Computed values

- monoclinic C<sub>14</sub>H<sub>18</sub>Ag<sub>2</sub>Cl<sub>4</sub>N<sub>2</sub> in C2/m, No. 12: r2SCAN+D3(BJ) (remark: doubtful) mean electron effective mass 1.44 electron masses
- monoclinic In<sub>3</sub>TiCu<sub>2</sub>O<sub>6</sub> in C2/m, No. 12: GGA-PBEsol density of states within about 0.4 eV of the Fermi level 0.278 states/eV per atom
- Mo2IrPt5 in Amm2, +1% biaxial strain in the (001) plane: SOGGA volume 14.9 Å³ per atom
- orthorhombic In<sub>4</sub>AlPBi<sub>4</sub> in Imm2, No. 44: PET-OMAD-S (machine-learned potential) lowest optical phonon at the zone centre (negative if imaginary) 18.29 cm⁻¹
- trigonal Mn<sub>2</sub>Rh<sub>3</sub>Ge in P-3m1, No. 164, at a pressure of 9 GPa: rVV10 (remark: doubtful: differences from other cells or methods may come from unequal k-meshes, smearings or other settings) magnetocrystalline anisotropy (positive for an easy axis) 0.024 meV/atom, magnetocrystalline anisotropy per volume (positive for an easy axis) 0.281 MJ/m³
- Ti3Te in Pm-3n, +1% uniaxial strain along [001]: r2SCAN+SOC volume 17.5 Å³ per atom
- La2PdAs2 in P63/mmc, +2% biaxial strain in the (0001) plane: HSE density of states within about 0.2 eV of the Fermi level 0.074 states/eV per atom
- trigonal PtAuBi<sub>2</sub> in P-3m1, No. 164: DFT-LDA density of states within about 0.2 eV of the Fermi level 0.451 states/eV per atom, mean Fermi velocity 6.624 10⁵ m/s, shear modulus (Hill average) 24.06 GPa, Young's modulus (Hill average) 67.12 GPa, elastic constant C11 132.9 GPa, elastic constant C12 99.76 GPa
- Hf5Se4 in I4/m: r²SCAN density 10.52 g/cm³, mean distance to the nearest neighbour 2.755 Å, lattice constant a 10.42 Å, lattice constant c 3.513 Å, mean distance from the Se site to its 6 nearest neighbours 2.773 Å
- Ni3Co in P63/mmc, +1.2% biaxial strain in the (0001) plane: HSE density of states within about 0.2 eV of the Fermi level 0.402 states/eV per atom, spin polarisation near the Fermi level -49.67 %, largest spin moment on one atom 2.317 μB [experiment: unstrained Ni3Co (alloy, Fm-3m): ordered moment = 1.9 μB (for Co, neutron diffuse scattering)]
- Pd3WSSe4 in P3m1: r2SCAN+rVV10 formation energy -0.01 eV per atom
- AlGeTaO6 in P42nm, #102, uniaxial strain ∥ [001]: +2%: HSE mean transverse strain -0.602 %
- cubic LiAu<sub>2</sub>Al in Fm-3m, No. 225, lattice fixed to that of ZrAu<sub>2</sub>Al: r²SCAN calculated band gap 0.00 eV
- rhombohedral Cd<sub>6</sub>S<sub>5</sub>Te in R3, No. 146, +0.5% uniaxial strain parallel to [1-100]: HSE volume 27.0 Å³ per atom
- monoclinic Hf<sub>2</sub>CoNiSi<sub>2</sub>Ge<sub>2</sub> in Pm, No. 6, 50% unlike-species pairs, Pm ordering: optPBE-vdW density of states within about 0.4 eV of the Fermi level 0.387 states/eV per atom
- alpha-molybdenum digermanide: HSE density of states within about 0.4 eV of the Fermi level 0.087 states/eV per atom
- MgZn2SSe2 in Imm2: MACE-MPA-0 (machine-learned potential) formation energy -0.93 eV per atom
- monoclinic Mg<sub>2</sub>PbGeO<sub>4</sub> in Cm, No. 8: PBEsol+D3(BJ) (remark: doubtful: it includes the strain energy of another functional's geometry) formation energy -1.74 eV per atom
- Ni2GeO4 in Fd-3m: DD-r2SCANH calculated band gap 3.78 eV
- Ba2Bi2O5 in P21/c, +1.5% uniaxial strain along [010], other dimensions held: SevenNet-0+D3(BJ) (machine-learned potential) energy relative to the unstrained cell 1.475 meV/atom, uniaxial stress, positive in tension 1.654 GPa
- tetragonal AgAlSiO<sub>4</sub> in I-4, No. 82: r²SCAN (remark: doubtful) hole mass (harmonic mean over directions) 4.759 m_e
- Bi2Se3 in P31c, +1% biaxial strain in the (10-10) plane: r2SCAN+rVV10 (remark: doubtful) hole mass (harmonic mean over directions) 0.568 m_e [experiment: Bi2Se3 (R-3m): hole mass = 0.25 m_e (1e+19 carriers per cm³, density-of-states, p-type, approximate)]
- WCo5 in Cmmm, +1.2% biaxial strain in the (001) plane: GGA-PBEsol longest distance from Co to its first shell of neighbours 2.548 Å, strain normal to the (001) plane -1.323 %
- TiZrCN in R3m: r²SCAN lattice constant a 3.169 Å, lattice constant c 15.50 Å, density 6.100 g/cm³, mean distance to the nearest neighbour 2.214 Å
- tetragonal TiGeO<sub>4</sub> in I-4, No. 82, -0.75% biaxial strain parallel to (001): GGA-PBEsol calculated smallest direct gap 4.469 eV
- In7AlSb8 in Amm2: GGA-PBEsol formation energy -0.07 eV per atom
- orthorhombic MgPb<sub>3</sub>Se<sub>2</sub>Te<sub>2</sub> in Cmmm, No. 65: HSE calculated smallest direct gap 0.777 eV, median energy of the optical transitions 3.105 eV
- tetragonal Ni<sub>12</sub>AlP<sub>3</sub> in P4/mmm, No. 123: GGA-PBEsol density of states within about 0.4 eV of the Fermi level 0.745 states/eV per atom, shear modulus (Hill average) 93.20 GPa, Young's modulus (Hill average) 245.9 GPa, elastic constant C11 326.8 GPa, elastic constant C12 177.8 GPa, elastic constant C13 177.1 GPa
- Ba3Mg2Cu2As4 in P-3m1: DFT-LDA (remark: doubtful: the gap is so narrow that the bands may be inverted) hole mass (harmonic mean over directions) 0.146 m_e
- tetragonal HgInGa<sub>4</sub>Se<sub>8</sub> in P-42m, No. 111, (001) biaxial strain, ε<sub>∥</sub> = +1%, ε<sub>⊥</sub> = 0: GGA-PBEsol density of states within about 0.4 eV of the Fermi level 0.279 states/eV per atom
- cubic BaSrYFeO<sub>6</sub> in F-43m, No. 216: GGA-PBEsol largest spin moment on one atom 2.294 μB
- monoclinic CuBSSe in Cc, No. 9, at a pressure of 12 GPa: r²SCAN mean electron effective mass 0.41 electron masses